Formula, Symmetry, System, Theory, Result, experimental value
monoclinic Au8HfBaSb4, C2/m, -, PBE, unit-cell parameter a 16.05 angstrom; b-axis lattice constant 5.337 angstrom; c 7.553 angstrom; mass per unit volume 12.21 g/cm³; mean distance to the closest neighbouring atom 2.833 angstrom; lattice parameter β (conventional cell) 90.14 °, -
tetragonal Ni9PtFeMn, P4mm, -, PBE, unit-cell parameter a 3.593 angstrom; c 10.78 angstrom; mass per unit volume 9.953 g/cm³; mean distance to the closest neighbouring atom 2.513 angstrom, -
orthorhombic GaLiAsCl, I2_12_12_1, ε_biax = -1% in the (010) plane, PBE, unit-cell parameter a 5.901 angstrom; b-axis lattice constant 6.063 angstrom; c 10.43 angstrom; mass per unit volume 3.331 g/cm³; mean distance to the closest neighbouring atom 2.420 angstrom; shortest bond length from Ga to its first coordination sphere 2.390 angstrom, -
orthorhombic ordered PtGe0.25Si0.75, Cmc2_1, -, r²SCAN, unit-cell parameter a 7.275 angstrom; b-axis lattice constant 12.02 angstrom; c 5.653 angstrom; mass per unit volume 12.60 g/cm³; mean distance to the closest neighbouring atom 2.428 angstrom; shortest bond length from Pt to its first coordination sphere 2.411 angstrom, -
triclinic Ni5Ag2Ge4O14, P-1, -, PBE+U, unit-cell parameter a 5.863 angstrom; b-axis lattice constant 7.867 angstrom; c 8.234 angstrom, -
rhombohedral Mo2WHf2C5, R-3m, ε_biax = -2% in the (0001) plane, PBEsol, unit-cell parameter a 3.089 angstrom; c 38.88 angstrom; mass per unit volume 12.29 g/cm³; mean distance to the closest neighbouring atom 2.184 angstrom; shortest bond length from C to its first coordination sphere 2.158 angstrom; maximum first-shell bond length around carbon 2.262 angstrom, -
InGa2N3, P3m1, -, PBEsol, unit-cell parameter a 3.293 angstrom; c 16.23 angstrom; mass per unit volume 6.458 g/cm³; mean distance to the closest neighbouring atom 1.982 angstrom; shortest bond length from N to its first coordination sphere 1.922 angstrom; maximum first-shell bond length around nitrogen 2.173 angstrom, -
Cd3Sn2ZnO6, P4mm, -, rVV10, unit-cell parameter a 4.132 angstrom; c 11.64 angstrom; mass per unit volume 6.150 g/cm³; mean distance to the closest neighbouring atom 2.223 angstrom, -
hexagonal Al3Zr2C4, P6_3/mmc, -, PBE, unit-cell parameter a 3.358 angstrom; c 22.29 angstrom; mass per unit volume 4.752 g/cm³; mean distance to the closest neighbouring atom 2.117 angstrom, "Al3Zr2C4 (P63/mmc): a = 3.34 Å (film, in-plane X-ray diffraction); Al3Zr2C4 (P63mc): density 4.73 g/cm³ (ceramic)"
trigonal ScRhLi2O4, P-3m1, -, PBEsol, unit-cell parameter a 3.163 angstrom; c 11.03 angstrom; mass per unit volume 3.923 g/cm³; mean distance to the closest neighbouring atom 1.842 angstrom, -
tetragonal Ni3Co4Fe7, P4mm, -, PBEsol, unit-cell parameter a 2.862 angstrom; c 18.75 angstrom; mass per unit volume 8.681 g/cm³; mean distance to the closest neighbouring atom 2.422 angstrom; shortest bond length from Ni to its first coordination sphere 2.408 angstrom; maximum first-shell bond length around nickel 2.862 angstrom, -
tetragonal RuZrSr2O6, I4/m, -, PBE, unit-cell parameter a 5.698 angstrom; c 8.167 angstrom; mass per unit volume 5.805 g/cm³; mean distance to the closest neighbouring atom 2.137 angstrom; shortest bond length from Zr to its first coordination sphere 2.082 angstrom; maximum first-shell bond length around zirconium 2.086 angstrom, -